We ran DFT-PBE on a (111)-oriented surface of cuprous oxide in Pn$\bar{3}$m (7.5 Å thick film) and found that its IP is 4.87 eV. Experimentally, the (111) surface of Cu2O (Pn-3m) has an ionisation energy of 5.62 eV (cuprite, simple cubic, (111) face, 300 K, photoemission with 6 eV laser light).